Simulation summary

CuGaO<sub>2</sub> (No. 156), -0.5% biaxial strain in the (0001) plane by PBE+D3(BJ) → mean atomic volume 11.8 Å^3/atom [experiment: unstrained CuGaO2 (R-3m): volume 11.32 Å³/atom (diffraction)]